DFT results

At the r²SCAN+rVV10 level, TlCrSnS₄ (P2/m) shows a largest atomic magnetic moment of 2.75 Bohr magnetons, a μ_0M of 0.00 T and an energy change from FM to the most stable non-FM ordering of -20 meV per magnetic atom.
According to r²SCAN+U, Tl2NiMnO6 (R-3) has a largest atomic magnetic moment of 2.76 Bohr magnetons, a μ_0M of 0.53 T and an energy change from FM to the most stable non-FM ordering of 19 meV per magnetic atom.
At the r²SCAN+rVV10 level, MnAs₄ (P2₁/c) shows a largest atomic magnetic moment of 4.01 Bohr magnetons, a μ_0M of 0.00 T, an absolute spin polarisation at the Fermi level of 0.0 % and an energy change from FM to the most stable non-FM ordering of -15.9 meV per magnetic atom.
At the r²SCAN level, FeOs (Pm3̄m) shows a largest atomic magnetic moment of 2.84 Bohr magnetons, a μ_0M of 0.00 T, an absolute spin polarisation at the Fermi level of 0.0 % and an energy change from FM to the most stable non-FM ordering of -125.4 meV per magnetic atom.
At the r²SCAN+rVV10 level, LiBa₃N (P6₃/mmc) shows a largest atomic magnetic moment of 0.11 Bohr magnetons, a μ_0M of 0.03 T, an absolute spin polarisation at the Fermi level of 19 % and an energy change from FM to the most stable non-FM ordering of 11 meV per magnetic atom.
According to r²SCAN, TiVH₃ (Cmmm) has a largest atomic magnetic moment of 1.14 Bohr magnetons, a μ_0M of 0.00 T, an absolute spin polarisation at the Fermi level of 0.0 % and an energy change from FM to the most stable non-FM ordering of -69 meV per magnetic atom.
According to r²SCAN, CaTi₃S₆ (P3̄1m) (remark: the magnetic order is undecided) has a largest atomic magnetic moment of 0.35 Bohr magnetons, a μ_0M of 0.00 T, an absolute spin polarisation at the Fermi level of 0.0 % and an energy change from FM to the most stable non-FM ordering of -2 meV per magnetic atom.
At the r²SCAN level, Li₄BaAl (P3̄m1) shows a largest atomic magnetic moment of 0.08 Bohr magnetons, a μ_0M of 0.02 T, an absolute spin polarisation at the Fermi level of 32 % and an energy change from FM to the most stable non-FM ordering of 49 meV per magnetic atom.
According to r²SCAN, CoRh₂H₈ (P4/mmm) has a largest atomic magnetic moment of 1.04 Bohr magnetons, a μ_0M of 0.15 T, an absolute spin polarisation at the Fermi level of 4 % and an energy change from FM to the most stable non-FM ordering of 36.3 meV per magnetic atom.
At the PBE level, Co₂Ir (Pnma) shows a largest atomic magnetic moment of 1.55 Bohr magnetons, a μ_0M of 1.05 T, an absolute spin polarisation at the Fermi level of 5 % and an energy change from FM to the most stable non-FM ordering of 49 meV per magnetic atom.
At the r²SCAN level, TiMoH4 (P4/mmm) (remark: the magnetic order is undecided) shows a largest atomic magnetic moment of 0.05 Bohr magnetons, a μ_0M of 0.03 T, an absolute spin polarisation at the Fermi level of 1 % and an energy change from FM to the most stable non-FM ordering of 0.0 meV per magnetic atom.
According to r²SCAN, CsCl-type TaRu has a largest atomic magnetic moment of 0.51 Bohr magnetons, a μ_0M of 0.20 T, an absolute spin polarisation at the Fermi level of 59 % and an energy change from FM to the most stable non-FM ordering of 5 meV per magnetic atom.
At the r²SCAN+U level, Li2CrO3 (C2/m) shows a largest atomic magnetic moment of 1.67 Bohr magnetons, a μ_0M of 0.00 T and an energy change from FM to the most stable non-FM ordering of -7 meV per magnetic atom.
At the r²SCAN level, CaThTcH6 (F-43m) (remark: the magnetic order is undecided) shows a largest atomic magnetic moment of 0.08 Bohr magnetons, a μ_0M of 0.05 T, an absolute spin polarisation at the Fermi level of 8 % and an energy change from FM to the most stable non-FM ordering of 1 meV per magnetic atom.
At the r²SCAN+rVV10 level, Ca₂NiN₂ (I4/mmm) shows a largest atomic magnetic moment of 1.09 Bohr magnetons, a μ_0M of 0.00 T and an energy change from FM to the most stable non-FM ordering of -63 meV per magnetic atom.
At the r²SCAN level, NpIr₂Si₂ (P4/nmm) shows a largest atomic magnetic moment of 3.58 Bohr magnetons, a μ_0M of 0.00 T, an absolute spin polarisation at the Fermi level of 0.0 % and an energy change from FM to the most stable non-FM ordering of -19 meV per magnetic atom.
According to r²SCAN+U+rVV10, VBr₂ (P3̄m1) has a largest atomic magnetic moment of 2.57 Bohr magnetons, a μ_0M of 0.00 T and an energy change from FM to the most stable non-FM ordering of -19 meV per magnetic atom.
According to r²SCAN, ReMnB₄ (P6̄m2) has a largest atomic magnetic moment of 1.03 Bohr magnetons, a μ_0M of 0.00 T, an absolute spin polarisation at the Fermi level of 0.0 % and an energy change from FM to the most stable non-FM ordering of -31 meV per magnetic atom.
According to r²SCAN, Ca₂ZnGe₂ (P4/mbm) has a largest atomic magnetic moment of 0.03 Bohr magnetons, a μ_0M of 0.03 T and an absolute spin polarisation at the Fermi level of 8 %.
According to r²SCAN, LiMnSe₂ (P4/mmm) has a largest atomic magnetic moment of 4.13 Bohr magnetons, a μ_0M of 0.63 T, an absolute spin polarisation at the Fermi level of 95 % and an energy change from FM to the most stable non-FM ordering of 47 meV per magnetic atom.
According to r²SCAN+rVV10, CrSiSe₃ (R3̄) has a largest atomic magnetic moment of 2.92 Bohr magnetons, a μ_0M of 0.00 T and an energy change from FM to the most stable non-FM ordering of -4 meV per magnetic atom.
According to r²SCAN, LiSc2CoC4 (Immm) (remark: the magnetic order is undecided) has a largest atomic magnetic moment of 0.54 Bohr magnetons, a μ_0M of 0.00 T, an absolute spin polarisation at the Fermi level of 0.0 % and an energy change from FM to the most stable non-FM ordering of -4 meV per magnetic atom.
According to r²SCAN, HfMo₂Al (Fm3̄m) has a largest atomic magnetic moment of 0.66 Bohr magnetons, a μ_0M of 0.00 T, an absolute spin polarisation at the Fermi level of 0.0 % and an energy change from FM to the most stable non-FM ordering of -5.7 meV per magnetic atom.
At the r²SCAN level, Ti₂TaRe (I4/mmm) shows a largest atomic magnetic moment of 0.86 Bohr magnetons, a μ_0M of 0.00 T, an absolute spin polarisation at the Fermi level of 0.0 % and an energy change from FM to the most stable non-FM ordering of -12 meV per magnetic atom.
According to r²SCAN, LiTiIn₄ (Pmmm) has a largest atomic magnetic moment of 1.32 Bohr magnetons, a μ_0M of 0.00 T, an absolute spin polarisation at the Fermi level of 0.0 % and an energy change from FM to the most stable non-FM ordering of -54 meV per magnetic atom.
According to r²SCAN+rVV10, K2PdAs (Cmcm) has a largest atomic magnetic moment of 0.16 Bohr magnetons, a μ_0M of 0.06 T, an absolute spin polarisation at the Fermi level of 47 % and an energy change from FM to the most stable non-FM ordering of 16 meV per magnetic atom.
According to r²SCAN, LiCaLaIr₃ (R3m) (remark: the magnetic order is undecided) has a largest atomic magnetic moment of 0.28 Bohr magnetons, a μ_0M of 0.08 T, an absolute spin polarisation at the Fermi level of 38 % and an energy change from FM to the most stable non-FM ordering of 0.0 meV per magnetic atom.
According to r²SCAN, Ru₃Rh₄P₄ (P6̄m2) (remark: the magnetic order is undecided) has a largest atomic magnetic moment of 0.42 Bohr magnetons, a μ_0M of 0.00 T, an absolute spin polarisation at the Fermi level of 0.0 % and an energy change from FM to the most stable non-FM ordering of -1 meV per magnetic atom.
Experiment gives Ca2CrSbO6 (P21/c) an ordered moment of 2.6 μB (for Cr, low-temperature neutron powder diffraction) and a saturation moment per atom of 0.236 μB (powder, 5 K, magnetometry). At the r²SCAN+U level, Ca2CrSbO6 (P21/c) shows a largest atomic magnetic moment of 2.44 Bohr magnetons, a μ_0M of 0.30 T and an energy change from FM to the most stable non-FM ordering of 3 meV per magnetic atom.
At the r²SCAN level, Lu2In (P63/mmc) (remark: the magnetic order is undecided) shows a largest atomic magnetic moment of 0.13 Bohr magnetons, a μ_0M of 0.06 T, an absolute spin polarisation at the Fermi level of 36 % and an energy change from FM to the most stable non-FM ordering of 1 meV per magnetic atom.
According to r²SCAN, Ba₃VPt₄ (I4̄3m) (remark: the magnetic order is undecided) has a largest atomic magnetic moment of 1.84 Bohr magnetons, a μ_0M of 0.00 T, an absolute spin polarisation at the Fermi level of 0.0 % and an energy change from FM to the most stable non-FM ordering of -1 meV per magnetic atom.
According to r²SCAN, GdZrH₄ (P4/mmm) has a largest atomic magnetic moment of 6.89 Bohr magnetons, a μ_0M of 1.31 T, an absolute spin polarisation at the Fermi level of 21 % and an energy change from FM to the most stable non-FM ordering of 8 meV per magnetic atom.